Simulation summary

Cs3Sb (P63/mmc) by r2SCAN+rVV10 → calculated SOC-corrected minimum direct gap 0.46 eV [observed: Cs3Sb (alloy, Fd-3m): band gap = 1.6 eV (300 K)]
KTlHg2Cl8 (P-1, No. 2) by r2SCAN+rVV10 → calculated SOC-corrected minimum direct gap 2.40 eV
bismuth(III) fluoride (BiF3) (P63/mmc, No. 194) by r2SCAN meta-GGA → calculated SOC-corrected minimum direct gap 4.78 eV
Ag2BiAlS4 (Pmn21) by r2SCAN meta-GGA → calculated SOC-corrected minimum direct gap 1.37 eV
Ba2Pb(OH)6 (R-3) by r2SCAN+rVV10 → calculated SOC-corrected minimum direct gap 3.48 eV
TlP2IO8 (C2/m) by r2SCAN meta-GGA → calculated SOC-corrected minimum direct gap 2.62 eV
Pb3Cd2O8 (C2/m, No. 12) by r2SCAN meta-GGA → calculated SOC-corrected minimum direct gap 0.56 eV
lanthanum tungsten nitride (LaWN3) (Pmc21, No. 26) by r2SCAN meta-GGA → calculated SOC-corrected minimum direct gap 1.33 eV [observed: LaWN3 (R3c): smallest direct gap = 2.2 eV (powder)]
Cs4SrSn3Te9 (R3) by r2SCAN+rVV10 → calculated SOC-corrected minimum direct gap 1.45 eV
Sr2BiInO6 (P21/c) by r2SCAN meta-GGA → calculated SOC-corrected minimum direct gap 1.59 eV
K3In(IO3)6 (P-1, No. 2) by r2SCAN meta-GGA → calculated SOC-corrected minimum direct gap 3.83 eV
AcCu2GaS4 (I222, No. 23) by r2SCAN meta-GGA → calculated SOC-corrected minimum direct gap 0.89 eV
Ca2PbSnS4 (P2/m, No. 10) by r2SCAN meta-GGA → calculated SOC-corrected minimum direct gap 1.52 eV
Ag7Sb9O25 (R3m) by r2SCAN meta-GGA → calculated SOC-corrected minimum direct gap 1.10 eV
RbTaTeO6 (Imma, No. 74) by r2SCAN meta-GGA → calculated SOC-corrected minimum direct gap 3.53 eV
CsNaHgTe2 (I-4m2) by r2SCAN+rVV10 → calculated SOC-corrected minimum direct gap 0.60 eV
Tl5In3Se8 (P-42m, No. 111) by r2SCAN+rVV10 → calculated SOC-corrected minimum direct gap 0.70 eV
TlLaHgTe3 (Cmcm, No. 63) by r2SCAN+rVV10 → calculated SOC-corrected minimum direct gap 1.19 eV
TlTeS3 (C2/m, No. 12) by r2SCAN+rVV10 → calculated SOC-corrected minimum direct gap 0.89 eV
NaLiHfTe3 (P21/m, No. 11) by r2SCAN+rVV10 → calculated SOC-corrected minimum direct gap 0.33 eV
KCdAcBr6 (P-31c, No. 163) by r2SCAN+rVV10 → calculated SOC-corrected minimum direct gap 4.00 eV
Na2SiTeO6 (R3) by r2SCAN meta-GGA → calculated SOC-corrected minimum direct gap 4.27 eV
RbHTe (Amm2, No. 38) by r2SCAN+rVV10 → calculated SOC-corrected minimum direct gap 0.95 eV
Ta2Pt2GaAl (Pm, No. 6) by r2SCAN meta-GGA → calculated SOC-corrected minimum direct gap 0.94 eV
Al2UO6 (C2/m) by r2SCAN meta-GGA → calculated SOC-corrected minimum direct gap 1.84 eV
LiTl2AsF6 (Fm-3m, No. 225) by r2SCAN meta-GGA → calculated SOC-corrected minimum direct gap 4.23 eV
AgBiTe2 (Pnma) by r2SCAN+rVV10 → calculated SOC-corrected minimum direct gap 0.48 eV [observed: AgBiTe2 (rocksalt (B1), Fm-3m): band gap = 0.3 eV]
KNaLaBiO5 (P4/nmm) by r2SCAN meta-GGA → calculated SOC-corrected minimum direct gap 1.91 eV
Ra2(NO3)(OH)3 (P-62m) by r2SCAN meta-GGA → calculated SOC-corrected minimum direct gap 2.86 eV
SrSnSiS4 (P21/m, No. 11) by r2SCAN meta-GGA → calculated SOC-corrected minimum direct gap 2.46 eV
SrYb(CN2)Br2 (Cm, No. 8) by r2SCAN meta-GGA → calculated SOC-corrected minimum direct gap 0.45 eV
Li3YBi2Se6 (C2/m) by r2SCAN meta-GGA → calculated SOC-corrected minimum direct gap 1.74 eV